Calculated properties

We ran MACE-MPA-0 (machine-learned potential) on pyrochlore Lu2Ti2O7 (under an applied pressure of 1.5 GPa) and found that its volume is 11.4 Å3/atom.
We ran HSE12 on V3Ta2TiC6 (#99) and found that its volume is 9.8 Å3/atom.
We ran BEEF-vdW on ZrAuAl (#194) (+3% axial strain in the [11-20] direction) and found that its volume is 18.9 Å3/atom.
When SiGe3N4O2 (#1) is calculated with MS1, the volume is 13.3 Å3/atom.
When Ta7Mo (#65) (-1.6% (010) biaxial strain) is calculated with DFT-r2SCAN, the volume is 17.5 Å3/atom.
When Ta2Pt3 (#139) is calculated with AM05, the volume is 16.1 Å3/atom.
When In2Se5S (#1) is calculated with HSE06+D3(BJ), the volume is 26.5 Å3/atom.
When MgNiTh2N4 (#25) is calculated with DFT-r2SCAN, the volume is 15.0 Å3/atom.
When CaLaAgS3 (#11) is calculated with DFT (LDA), the volume is 22.1 Å3/atom.
When SnPb3 (#221) is calculated with PET-OMAD-S (machine-learned potential), the volume is 29.1 Å3/atom.
We ran PET-OMAD-S (machine-learned potential) on GaB2As3 (#156) and found that its volume is 16.4 Å3/atom.
We ran DFT-HSE06 on Ba4Mg2BiAsSb2 (#6) and found that its volume is 37.0 Å3/atom.
When Ca2PtNi3 (R-3m) is calculated with DFT-r2SCAN, the volume is 15.9 Å3/atom.
We ran r²SCAN+rVV10 on SrPbO2 (#26) and found that its volume is 17.4 Å3/atom.
When SrCaSn (F-43m) is calculated with DFT-PBEsol, the volume is 38.0 Å3/atom. As measured, SrCaSn (Pnma) has a volume of 35.12 Å³/atom (diffraction).
When SrAl3Si (I4mm) is calculated with PBEsol+D3(BJ), the volume is 20.0 Å3/atom.
We ran DFT-HSE06 on Ni2SiO4 spinel and found that its volume is 9.3 Å3/atom. When it is measured, the volume is 9.30 Å³/atom (296 K, diffraction).
When IrNiCu4 (#123) is calculated with HSEsol+SOC, the volume is 11.7 Å3/atom.
We ran DFT (LDA) on RuAl (#198) and found that its volume is 13.5 Å3/atom. In experiments on RuAl (Pm-3m), the volume is 13.39 Å³/atom (diffraction).
When Ag2HgSiSeTe3 (#8) is calculated with PET-OMat-S (machine-learned potential), the volume is 31.0 Å3/atom.
We ran DFT-r2SCAN on Cd2Sn2P3Sb (#5) and found that its volume is 27.6 Å3/atom.
When MoIr (#123) is calculated with HSE12s, the volume is 14.4 Å3/atom. When MoIr (Pmma) is measured, the volume is 14.64 Å³/atom (diffraction).
We ran DFT-PBEsol on rutile TiO2 (P42/mnm) and found that its volume is 10.3 Å3/atom. In experiments on TiO2 (P42/mnm), the volume is 10.39 Å³/atom (diffraction).
When Zr2SiGeO8 (I-4m2) is calculated with DFT-HSE06, the volume is 11.3 Å3/atom.
When 2H β-GaSe is calculated with r²SCAN+D3(BJ)-ATM, the volume is 24.7 Å3/atom. When it is measured, the volume is 24.13 Å³/atom (diffraction).
We ran SOGGA on WZnAl2 (I-4m2) (+2% biaxial strain in the (001) plane) and found that its volume is 14.8 Å3/atom.
We ran WC on LaBiRuAlO6 (#146) (under an applied pressure of 12 GPa) and found that its volume is 11.0 Å3/atom.
We ran rVV10 on Ge2STe2Se (#8) and found that its volume is 31.8 Å3/atom.
When β-MgAgSb (P4/nmm) (+1.5% biaxial strain in the (100) plane) is calculated with SCAN, the volume is 22.3 Å3/atom. Experiment gives unstrained MgAgSb (I-4c2) a volume of 22.27 Å³/atom (diffraction).
We ran HISS on La6BiO12 (#148) and found that its volume is 16.3 Å3/atom.
When bcc Mo is calculated with OFR2, the volume is 15.4 Å3/atom. Experiment gives it a volume of 15.57 Å³/atom (diffraction).
We ran DFT (LDA) on rocksalt BaO (#225) (+2.4% (001) biaxial strain) and found that its volume is 21.0 Å3/atom.